## tetragonal caesium superoxide, +2% equibiaxial strain in (001)
PBEsol results
remark: without LO-TO splitting
maximum zone-center phonon frequency (no LO-TO splitting): 1191 cm-1
observed: unstrained CsO2 (I4/mmm): highest zone-centre phonon 1137 cm⁻¹ (300 K, Raman)

## akimotoite (MgSiO3) [R-3], +2% uniaxial strain along [0001], other dimensions held
PBEsol results
remark: without LO-TO splitting
maximum zone-center phonon frequency (no LO-TO splitting): 755 cm-1
observed: unstrained MgSiO3 (R-3): highest zone-centre phonon 802 cm⁻¹ (powder, 293 K, Raman spectroscopy)

## trigonal ordered In$_{0.5}$Ga$_{0.5}$P [P3m1, no. 156]
PBE+D3(BJ) results
remark: without LO-TO splitting
maximum zone-center phonon frequency (no LO-TO splitting): 358 cm-1
observed: In0.5Ga0.5P (alloy, F-43m): highest zone-centre phonon 372 cm⁻¹ (infrared transmission)

## hexagonal BiNa$_{6}$Sb [P$\bar{6}$m2, no. 187]
PET-MAD-S 1.6 (machine-learned potential) results
remark: without LO-TO splitting
maximum zone-center phonon frequency (no LO-TO splitting): 199 cm-1

## BiNb2AsS4 [P-3m1]
PET-OMat-S (machine-learned potential) results
remark: without LO-TO splitting
maximum zone-center phonon frequency (no LO-TO splitting): 414 cm-1

## WCrB8 [C2/m]
PET-OMat-S (machine-learned potential) results
remark: without LO-TO splitting
maximum zone-center phonon frequency (no LO-TO splitting): 856 cm-1

## tetragonal ordered Hf$_{0.5}$Ti$_{0.5}$Se$_{2}$ [P$\bar{4}$m2, no. 115]
MACE-MPA-0 (machine-learned potential) results
remark: without LO-TO splitting
maximum zone-center phonon frequency (no LO-TO splitting): 217 cm-1

## trigonal AlAsGaSb [P3m1, no. 156], +1.2% [1$\bar{1}$00] uniaxial strain
PBE results
remark: without LO-TO splitting
maximum zone-center phonon frequency (no LO-TO splitting): 342 cm-1

## defect chalcopyrite CdGa2Te4 [I-4]
PBEsol results
remark: without LO-TO splitting
maximum zone-center phonon frequency (no LO-TO splitting): 215 cm-1
observed: highest zone-centre phonon 234 cm⁻¹ (Raman scattering)

## monoclinic Ge$_{2}$O$_{8}$SiSn [C2/m, no. 12]
LDA results
remark: without LO-TO splitting
maximum zone-center phonon frequency (no LO-TO splitting): 839 cm-1

## tetragonal ordered Mg$_{2}$Si$_{0.5}$Ge$_{0.5}$ [P4/mmm, no. 123]
PBE results
remark: without LO-TO splitting
maximum zone-center phonon frequency (no LO-TO splitting): 326 cm-1

## InN (indium mononitride)
PBEsol results
remark: without LO-TO splitting
maximum zone-center phonon frequency (no LO-TO splitting): 562 cm-1
observed: InN (F-43m): highest zone-centre phonon 457 cm⁻¹ (film, Raman scattering)

## epsilon-elemental iron
PBE results
remark: without LO-TO splitting
maximum zone-center phonon frequency (no LO-TO splitting): 317 cm-1

## rock-salt RbCl [Fm-3m]
PBE results
remark: without LO-TO splitting
maximum zone-center phonon frequency (no LO-TO splitting): 102 cm-1
observed: RbCl (Fm-3m): highest zone-centre phonon 118 cm⁻¹ (film, far-infrared transmission)

## orthorhombic CrTe$_{3}$Zn$_{2}$ [Imm2, no. 44]
MACE-MPA-0 (machine-learned potential) results
remark: without LO-TO splitting
maximum zone-center phonon frequency (no LO-TO splitting): 191 cm-1

## monoclinic Bi$_{2}$Li$_{3}$Zn$_{2}$ [C2/m, no. 12]
PET-MAD-S 1.6 (machine-learned potential) results
remark: without LO-TO splitting
maximum zone-center phonon frequency (no LO-TO splitting): 281 cm-1

## orthorhombic TiSiO$_{4}$ (titanium orthosilicate) [Cmmm, no. 65]
PBEsol results
remark: without LO-TO splitting
maximum zone-center phonon frequency (no LO-TO splitting): 849 cm-1

## trigonal Cd$_{4}$Se$_{3}$Te$_{3}$Zn$_{2}$ [P3m1, no. 156]
PET-OMAD-S (machine-learned potential) results
remark: without LO-TO splitting
maximum zone-center phonon frequency (no LO-TO splitting): 214 cm-1

## trigonal BrLiNiO$_{6}$ [P312, no. 149]
PBE results
remark: without LO-TO splitting
maximum zone-center phonon frequency (no LO-TO splitting): 643 cm-1

## tetragonal Mg$_{2}$O$_{3}$Zn [I4/mmm, no. 139]
PBEsol results
remark: without LO-TO splitting
maximum zone-center phonon frequency (no LO-TO splitting): 558 cm-1

## monoclinic ordered W$_{0.25}$Mo$_{0.75}$S$_{2}$ [Cm, no. 8], +1.5% [001] uniaxial strain
PBE+D3(BJ) results
remark: without LO-TO splitting
maximum zone-center phonon frequency (no LO-TO splitting): 465 cm-1

## AuAg2Sn [Fm-3m], on the lattice of LiAg2Sn
PBEsol results
remark: without LO-TO splitting
maximum zone-center phonon frequency (no LO-TO splitting): 148 cm-1

## AuCl [P42/ncm]
r²SCAN+rVV10 results
remark: without LO-TO splitting
maximum zone-center phonon frequency (no LO-TO splitting): 340 cm-1

## Ni2TiAl [Fm-3m]
PBEsol results
remark: without LO-TO splitting
maximum zone-center phonon frequency (no LO-TO splitting): 328 cm-1